Computed values

| Crystal | Space group | System | Functional | Remark | Result | lab value |
|---|---|---|---|---|---|---|
| Au2Ga2Te3Se | C2 | -1.2% biaxial strain in the (001) plane | PBEsol | - | strain energy 1.890 meV per atom; mean biaxial stress (tension positive) -0.902 GPa | - |
| GeSiO4 | P2221 | - | r²SCAN | - | volume 15.3 Å³/atom | - |
| Sc₂Te₂Se | Cc, no. 9 | - | AM05 | - | formation energy from the elements -1.34 eV/atom | - |
| YCu₄Al₂ | I4/mmm, no. 139 | - | WC | doubtful: it includes the strain energy of another functional's geometry | formation energy from the elements -0.34 eV/atom | - |
| WCu | Pmmn, no. 59 | - | PBEsol | - | average DOS within approximately ±0.2 eV of the Fermi level 0.443 states/eV per atom; mean magnitude of the group velocity on the Fermi surface 5.150 10⁵ m/s; Drude plasma energy ħω_p averaged over directions 5.366 eV; ρ × λ (directional average) 10.46 10⁻¹⁶ Ω m² | - |
| CdAg | R3̄m, no. 166 | - | BEEF-vdW | - | calculated VBM–CBM gap 0.00 eV | CdAg (Pm-3m): band gap = 0 eV (metallic, no gap) |
| Y4ZrAl5 | P4/mmm | - | AM05 | - | calculated VBM–CBM gap 0.00 eV | - |
| CuSi | Immm, no. 71 | - | r²SCAN | without LO-TO splitting | highest phonon wavenumber at q = 0 (without LO–TO splitting) 417 cm-1 | - |
| Zr₃Ti₃Ge₂P | P6̄2m, no. 189 | - | HSE06 | - | volume 17.3 Å³/atom | - |
| Ge₆SiC | R3m, no. 160 | -1% uniaxial strain along [0001] | GFN1-xTB (tight binding) | - | average DOS within approximately ±0.2 eV of the Fermi level 0.132 states/eV per atom; strain energy 0.867 meV per atom; uniaxial stress (+ tensile, − compressive) -1.256 GPa | - |
| In₂Sn₂BiSb | P4̄m2, no. 115 | - | LDA | - | volume 31.2 Å³/atom | - |
| ZnIn2SnN4 | I-4 | - | PET-OMAD-S (machine-learned potential) | - | elastic tensor component C44 81.63 GPa; Hill-averaged Poisson ratio 0.318; vL (polycrystal) 5.598 km s⁻¹; transverse elastic wave velocity in the polycrystal 2.895 km s⁻¹; ΘD (elastic) 396.1 K | - |
| Rb₃VSe₄ | I4̄3m, no. 217 | - | r2SCAN+SOC | - | volume 35.1 Å³/atom | - |
| P₂Se | P2₁/m, no. 11 | - | r2SCAN+D3(BJ) | - | cell length a 5.254 Å; cell parameter along the b axis 3.380 Å; lattice constant c 7.438 Å; theoretical density 3.715 g/cm3; average nearest-neighbor distance ⟨dNN⟩ 2.265 Å; angle between the a and c axes of the conventional cell 107.5 deg | - |
| KHS | Cmcm, no. 63 | - | HSE06 | - | calculated VBM–CBM gap 4.28 eV | - |
| FeGa₂ | Fddd, no. 70 | - | SOGGA | doubtful: the gap is so narrow that the bands may be crossed or inverted | calculated VBM–CBM gap 0.11 eV | - |
| MoP | P-6m2 | - | HSE06 | - | softest optical mode frequency at q = 0 (negative if unstable) 421.4 cm-1 | - |
| Ba2CuAuO4 | P4/mmm | -3% biaxial strain in the (100) plane | PBEsol | - | volume 15.8 Å³/atom | - |
| KAgPCl₆ | C2, no. 5 | - | PBEsol | - | formation energy from the elements -0.85 eV/atom | - |
| CdZn₅S₄Se₂ | P3m1, no. 156 | - | LDA | - | volume 20.6 Å³/atom | - |
| Cu₃Sn | P6₃/mmc, no. 194 | +1.5% biaxial strain in the (11-20) plane | LDA | - | volume 13.7 Å³/atom | unstrained Cu3Sn (Cmcm): volume = 14.27 Å³/atom (293 K, diffraction) |
| 1T-NbS₂ | - | - | optB88-vdW | - | average DOS within approximately ±0.4 eV of the Fermi level 0.534 states/eV per atom | - |
| Pb2BiSbSe5 | Cm | - | MS-B86bl | - | formation energy from the elements -0.31 eV/atom | - |
| Zn₃S₂Te | P6₃mc, no. 186 | - | PET-OMAD-S (machine-learned potential) | - | formation energy from the elements -0.62 eV/atom | - |